{"compound": "Cu4RuTa", "space_group": "F-43m", "method": "r2SCAN", "formation energy from the elements [eV atom⁻¹]": -0.03}
{"compound": "Mg2Zn2CdO5", "space_group": "Cm", "method": "PBEsol", "K_0 [GPa]": 124}
{"compound": "Ti5Rh4Cu", "space_group": "P4/mmm", "method": "r2SCAN", "formation energy from the elements [eV atom⁻¹]": -0.65}
{"compound": "Cd3MgBa2Ge4", "space_group": "C222", "method": "HSE06", "theoretical band gap [eV]": 0.00}
{"compound": "γ-TeO2", "space_group": "P212121", "experimental value": "TeO2 (alpha, tetragonal paratellurite, P41212): electronic permittivity 5.38 (single crystal, along c, 300 K, FT-IR reflectance); TeO2 (phase not stated): refractive index 2.26 (at 633 nm, circularly polarised light)", "method": "r2SCAN", "min. optical phonon freq. at Γ (imag. as negative) [1/cm]": 53.75, "average high-frequency dielectric constant": 4.565, "polarization-averaged long-wavelength refractive index": 2.137}
{"compound": "Al3P2As", "space_group": "I-4m2", "system": "+2% biaxial strain parallel to (001)", "method": "r2SCAN", "out-of-plane strain ε_⊥ for the (001) orientation [%]": -1.985}
{"compound": "antiperovskite AlLu3C", "space_group": "Pm-3m", "method": "PBEsol", "formation energy from the elements [eV atom⁻¹]": -0.48}
{"compound": "In3NAs2", "space_group": "P3m1", "system": "-1% biaxial strain parallel to (10-10)", "method": "r2SCAN", "c lattice constant [Å]": 9.971, "mass density [g/cc]": 5.951, "average nearest-neighbor distance ⟨d_NN⟩ [Å]": 2.395, "shortest In–X distance (X in the first shell) [Å]": 2.156, "maximum first-shell In–neighbour separation r_max [Å]": 2.622, "out-of-plane strain ε_⊥ for the (10-10) orientation [%]": 1.067}
{"compound": "In2LaRbCl6", "space_group": "R3", "system": "+1.6% biaxial strain parallel to (10-10)", "method": "PET-OMat-S (machine-learned potential)", "V/N [Å3/atom]": 38.4}
{"compound": "Al2CaTe2Se2", "space_group": "Pnc2", "system": "cell parameters taken from SrAl2Te2Se2", "method": "r2SCAN", "average high-frequency dielectric constant": 5.746, "polarization-averaged long-wavelength refractive index": 2.397}
{"compound": "β-As2Te3", "space_group": "R-3m", "system": "+0.8% biaxial strain in the (0001) plane", "method": "r2SCAN+D3(BJ)", "E(ε) − E(0) [meV/atom]": 1.028, "mean in-plane stress (negative in compression) [GPa]": 0.725}
{"compound": "AlNbO4", "space_group": "F-43m", "method": "r2SCAN", "min. optical phonon freq. at Γ (imag. as negative) [1/cm]": 43.45}
{"compound": "PbCl4", "space_group": "C2/c", "system": "pressure: 1.5 GPa", "method": "GW (G₀W₀@HSE06)", "theoretical band gap [eV]": 3.90}
{"compound": "TaTl2AgO4", "space_group": "Cm", "system": "cell parameters taken from KTl2TaO4", "method": "HSE06", "remark": "without LO-TO splitting", "highest Γ-point phonon frequency [1/cm]": 830}
{"compound": "PdPt6Ti", "space_group": "P4/mmm", "system": "pressure: 5 GPa", "method": "HSE06", "remark": "without LO-TO splitting", "highest Γ-point phonon frequency [1/cm]": 213}
{"compound": "PbSrAs", "space_group": "Cmcm", "method": "PBEsol", "remark": "without LO-TO splitting", "highest Γ-point phonon frequency [1/cm]": 161}
{"compound": "Ga3NiLa", "space_group": "I-4m2", "method": "LAK", "theoretical band gap [eV]": 0.00}
{"compound": "Tl3MgBa", "space_group": "I-4m2", "method": "HSE06", "theoretical band gap [eV]": 0.00}
{"compound": "Sc2B3N5", "space_group": "Imm2", "method": "MACE-MPA-0 (machine-learned potential)", "formation energy from the elements [eV atom⁻¹]": -1.11}
{"compound": "ideal beta-cristobalite GeO2", "experimental value": "GeO2 (P42/mnm): volume 9.22 Å³/atom (diffraction)", "method": "rigid-ion Morse (force field)", "V/N [Å3/atom]": 20.8}
{"compound": "Sn3Si6C", "space_group": "Imm2", "system": "at 4 GPa", "method": "PBEsol", "density of electronic states g(E) within roughly 0.2 eV on either side of the Fermi level [states/eV per atom]": 0.140}
{"compound": "YInSc2N4", "space_group": "P4mm", "method": "PET-OMAD-S+D3(BJ) (machine-learned potential)", "remark": "without LO-TO splitting", "highest Γ-point phonon frequency [1/cm]": 622}
{"compound": "CaF2-type NiSi2", "system": "+3.6% biaxial strain in (111), no Poisson relaxation", "method": "HSE06", "min. optical phonon freq. at Γ (imag. as negative) [1/cm]": 255.8}
{"compound": "chalcopyrite AlCuSe2", "system": "+2.25% axial strain in the [110] direction", "method": "LC-ωPBE", "min. optical phonon freq. at Γ (imag. as negative) [1/cm]": 66.72}